PBE predicts that Mg2Cd3Hg3S8 (P222, orthorhombic) has a volume per atom of 25.6 Å³ per atom.
Stillinger-Weber (force field) predicts that beta-gallium mononitride (uniaxial strain ε = +1.5% along [111]) has a volume per atom of 11.6 Å³ per atom. Measurements on unstrained GaN (P63mc) find a volume of 11.52 Å³/atom (diffraction).
WC predicts that RbAgI2 (P-3m1) (at 3 GPa) has a volume per atom of 32.6 Å³ per atom.
PBE predicts that MgCr4O8 (F-43m, cubic) (non-spin-polarized) has a volume per atom of 9.7 Å³ per atom.
r²SCAN predicts that nickel monoaluminide (NiAl) (P-6m2, hexagonal) has a volume per atom of 12.2 Å³ per atom. When NiAl (Pm-3m) is measured, the volume is 11.96 Å³/atom (diffraction).
MACE-MPA-0 (machine-learned potential) predicts that Sn3P2 (Pn-3m, cubic) has a volume per atom of 28.3 Å³ per atom.
EAM (force field) predicts that CuW3 (Fm-3m, cubic) has a volume per atom of 15.3 Å³ per atom.
PBEsol predicts that Sr3As4 (Fdd2, orthorhombic) has a volume per atom of 27.8 Å³ per atom. Measurements on Sr3As4 (Fdd2) find a volume of 28.30 Å³/atom (diffraction).
MACE-MPA-0 (machine-learned potential) predicts that PtPdSi2 (Pmn21, orthorhombic) (+2.4% (100) biaxial strain) has a volume per atom of 15.2 Å³ per atom.
PBEsol predicts that PbCdSSe (R3m, rhombohedral) has a volume per atom of 30.7 Å³ per atom.
PBEsol predicts that MgNiCr4O8 (F-43m, cubic) (+1.2% (111) biaxial strain) has a volume per atom of 10.3 Å³ per atom.
SevenNet-l3i5 (machine-learned potential) predicts that AuCuSn8 (C222) (+0.5% biaxial strain in the (001) plane) has a volume per atom of 25.6 Å³ per atom.
r²SCAN+D3(BJ) gives ordered Ga0.4Al0.6As (R3m, rhombohedral) a volume per atom of 22.5 Å³ per atom.
PBEsol gives Co2Ni5 (Immm, orthorhombic) (uniaxial strain ε = +1% along [100]) a volume per atom of 10.4 Å³ per atom.
PBE predicts that copper monoxide (CuO) (P42/mmc, tetragonal) (uniaxial strain ε = -1% along [100]) has a volume per atom of 11.2 Å³ per atom. When unstrained CuO (C2/c) is measured, the volume is 10.13 Å³/atom (diffraction).
rev-vdW-DF2 predicts that CdI2-type stannic selenide has a volume per atom of 26.9 Å³ per atom. As measured, it has a volume of 25.74 Å³/atom (diffraction).
PBE gives delta′-NbN (P63/mmc) (+0.8% biaxial strain in the (0001) plane) a volume per atom of 10.8 Å³ per atom. Measurements on unstrained NbN (P63/mmc) find a volume of 10.55 Å³/atom (diffraction).
PBE+D3 predicts that Ga2S2Te (I41md, tetragonal) (under an applied pressure of 2 GPa) has a volume per atom of 24.4 Å³ per atom.
vdW-DF-cx predicts that Ag2Cu3Al3 (C2/m, monoclinic) has a volume per atom of 14.2 Å³ per atom.
PBE gives Hg2Bi (Fd-3m, cubic) a volume per atom of 27.3 Å³ per atom.
PET-OMAD-S (machine-learned potential) gives Be2Hg3Zn3S8 (P3m1, trigonal) a volume per atom of 20.0 Å³ per atom.
MACE-MPA-0 (machine-learned potential) gives ZrTiNbN3 (Imm2, orthorhombic) (+1.6% (001) biaxial strain) a volume per atom of 11.2 Å³ per atom.
PBEsol predicts that FeB-type LaSi (Pnma) (at 4 GPa) has a volume per atom of 23.6 Å³ per atom. As measured, LaSi (Pnma) at ambient pressure has a volume of 25.16 Å³/atom (diffraction).
r²SCAN gives A-lanthanum sesquioxide (under an applied pressure of 3 GPa) a volume per atom of 16.0 Å³ per atom. In experiments on La2O3 (Ia-3) at ambient pressure, the volume is 18.62 Å³/atom (diffraction).
LDA gives Ge2ZrTiO6 (P4/mmm, tetragonal) a volume per atom of 12.3 Å³ per atom.
PBEsol predicts that SrMg2N2 (P4mm) has a volume per atom of 16.2 Å³ per atom.
PBEsol predicts that In3Ga2P2As3 (R3m, rhombohedral) has a volume per atom of 24.9 Å³ per atom.
EAM (force field) gives TiWCo6 (P4/mmm, tetragonal) (+0.75% (001) biaxial strain) a volume per atom of 12.5 Å³ per atom.
PBE predicts that hafnium(IV) silicate (HfSiO4) (Cmmm, orthorhombic) (under an applied pressure of 6 GPa) has a volume per atom of 10.1 Å³ per atom. When HfSiO4 (I41/amd) at ambient pressure is measured, the volume is 10.73 Å³/atom (diffraction).
PBE gives CdZnS2 (R3m) (-2% biaxial strain in the (0001) plane) a volume per atom of 22.3 Å³ per atom.
SCAN gives TaCu (P-6m2, hexagonal) a volume per atom of 14.9 Å³ per atom.
PBE+D3(BJ) predicts that Zr2SSeTe2 (P3m1, trigonal) (remark: doubtful) has a volume per atom of 25.8 Å³ per atom.